orthorhombic LaNi3In6 intermetallic [Pmmn] / r2SCAN, with independent particles / Im(ñ) of the film at 193 nm 2.18 / thin-film refractive index (n) at λ = 193 nm 0.88 / thickness giving an optical density (OD) of 3 at a wavelength of 193 nm 52 nm
tetragonal Ga2SiTe [I-42d] / HSEsol / calculated minimum vertical gap between the valence and conduction bands 1.46 eV / calculated E_g (with SOC) 1.17 eV / ρ 4.86 g cm⁻³ / formation energy with respect to competing phases 29 meV per atom
monoclinic copper titanium telluride Cu2TiTe3 [C2/m], wavelength: 850, thickness: 10 / r2SCAN+rVV10 / reflectance at 850 nm 43 % / plasmonic figure of merit −ε′/ε″ at 850 nm 0.00 / CIE L* 71 / CIE a* 0.00 / b* 0.0 / chroma C* 0.0
zircon-type HoPO4 / r2SCAN+rVV10 / volume 11.7 Å³/atom; vs experiment: volume 11.86 Å³/atom (diffraction)
tetragonal Li2ZnSiSe4 [I-4] / r2SCAN+rVV10 / ρ 3.93 g cm⁻³ / formation energy with respect to competing phases -17 meV per atom / cohesive energy 3.54 eV per atom
Sr2ZnN2 [I4/mmm] / HSE06 / calculated minimum vertical gap between the valence and conduction bands 1.67 eV / calculated E_g (with SOC) 1.64 eV
tetragonal lithium zinc gallium sulfide LiZn2GaS4 [I-42m], temperature: 300 / PBEsol / maximum directional κ_lat at T = 300 K from the phonon BTE with PBEsol force constants 16.31 W/(m K) / average κ_L at 300 K without isotope scattering (PBEsol, phonon BTE) 15.89 W/(m K) / 4ph share of the total scattering rate of heat-carrying phonons in a PBEsol phonon BTE calculation at 300 K 12.3 % / mean free path at which the normalised cumulative κ_ph reaches 0.5 at 300 K in PBEsol BTE calculations 222.6 nm / a-axis lattice thermal conductivity at 300 K (BTE, PBEsol) 14.92 W/(m K) / κ_L along b at 300 K (BTE, PBEsol) 14.92 W/(m K)
Al2BiSb [P-4m2] / r2SCAN+rVV10 / compression modulus 52 GPa
inverse spinel Zn2SnO4 [P4_122] / r2SCAN / volume 11.6 Å³/atom
wurtzite MgTe / r2SCAN+rVV10 / volume 33.4 Å³/atom; vs experiment: volume 33.00 Å³/atom (diffraction)
tetragonal Bi3O2S3 (001) [I4/mmm] / r2SCAN / E_vac − E_VBM 4.83 eV
NaLiS [P4/nmm] / HSE06+D3 / calculated E_g 4.71 eV
Ca3(PO4)2 [R-3] / r2SCAN / magnetization M 0.00 μB per atom
tetragonal rhodium palladium indium carbide Rh4Pd2In2C [P4/mmm] / r2SCAN / magnetization M 0.00 μB per atom
BeGa2O4 [Pnma], temperature: 300 / Boltzmann equation in PET-OMat, on a structure that the potential relaxed and DFT didn't / average lattice thermal conductivity at 300 K from the Boltzmann transport equation with a machine-learned potential 8.00 W/(m K) / maximum directional lattice thermal conductivity κ_lat at T = 300 K (BTE with MLIP force constants) 10.27 W/(m K) / phonon thermal conductivity κ_ph in the direction where it is lowest, from the Boltzmann equation with an ML potential at 300 K 5.39 W/(m K) / κ_L anisotropy (max/min) at 300 K from the phonon BTE with an ML potential 1.91 / average lattice thermal conductivity without isotope scattering at 300 K from the Boltzmann transport equation with a machine-learned interatomic potential 8.05 W/(m K) / average phonon broadening relative to mode frequency at 300 K from the BTE with a machine-learning force field 1.80 %
NaCaBO3 [Pc] / r2SCAN / shear modulus μ 38 GPa / E 98 GPa
CdZnS2 [P-4m2] / PBEsol, with HSE06's band energies / relative contribution of acoustic phonons to the resistivity for conduction electrons, to the nearest 5 per cent 0.00 % / electron momentum scattering time 45 fs / electron mobility along the highest-mobility axis (full matrix elements) 400 cm² V⁻¹ s⁻¹ / abs(S) at n_e = 10¹⁸ cm⁻³ (same model) 240 uV/K / electron density-of-states effective mass (HSE06) 0.19 m₀ / ab-plane electron mobility μ_e for tetragonal, trigonal or hexagonal symmetry 400 cm² V⁻¹ s⁻¹
monoclinic strontium rhenium nitride SrReN3 [P2_1/c] / r2SCAN+rVV10 / shear modulus μ 29 GPa / E 74 GPa
orthorhombic CaPdIn4 intermetallic [Pmma], spin-orbit: if heavy / anisotropic Eliashberg theory in r2SCAN / anisotropic Eliashberg T_c (r2SCAN, with any spin-orbit correction) 0.2 K
rhombohedral Cd5Te4S [R3m] / AMSET without the carriers' screening of phonons (r2SCAN's bands fitted to HSE06's, with spin-orbit coupling) / ratio of POP to total scattering rate for electrons in the pristine crystal at T = 600 K 97 % / best-to-worst-axis S²σ ratio at 600 K from AMSET, at the electron concentration that maximizes the best-axis S²σ 1.1 / peak n-type thermoelectric power factor S²σ at 600 K along the most favorable axis, from AMSET 3.3 μW/(cm K²) / electrical conductivity at an electron concentration of 10¹⁹ cm⁻³ and 600 K (AMSET) 153 S/cm / AMSET-calculated mobility at 600 K for an electron concentration of 10¹⁹ cm⁻³ 95 cm² V⁻¹ s⁻¹
rhombohedral ScNbNi2Sn2 intermetallic [R3m] / derived from AMSET without the carriers' screening of phonons (r2SCAN's bands fitted to HSE06's, with spin-orbit coupling), and from the phonons' Boltzmann equation (r2SCAN) / p-type zT_max at 600 K with κ_lat extrapolated from 300 K 0.414
anti-K2NiF4-type Ca4Sb2O / r2SCAN / shear modulus μ 37 GPa / E 90 GPa
L12 MnNi3 [Pm-3m] / r2SCAN / volume 11.2 Å³/atom; vs experiment: volume 11.60 Å³/atom (diffraction)
monoclinic BaGe7N10 [Pc] / r2SCAN / calculated E_g 2.88 eV